Crystal & Symmetry & Case & Functional & Atomic volume [A^3/atom] & measured \\
\hline
Ba3InO & Pm-3m & - & TM & 32.5 & - \\
tin carbide & R3m & - & DFT-PBEsol & 15.9 & - \\
La$_4$Ni$_3$O$_{10}$Pt & P$\bar{1}$ & -2% isotropic strain within the (001) plane & SevenNet-l3i5 (machine-learned potential) & 13.3 & - \\
Zr2MnZn & P4/mmm & - & mBEEF & 17.0 & - \\
rock-salt gallium nitride & Fm$\bar{3}$m & -0.75% isotropic strain within the (110) plane & GFN1-xTB (tight binding) & 10.9 & unstrained GaN (P63mc): volume 11.52 Å³/atom (diffraction) \\
F$_6$PdSr & R$\bar{3}$m & - & DFT-HSE06 & 13.3 & - \\
InNbBr5 & Imma & - & PET-MAD-S 1.6 (machine-learned potential) & 38.1 & - \\
CdCl$_3$ & C2 & - & DFT-PBEsol & 29.5 & - \\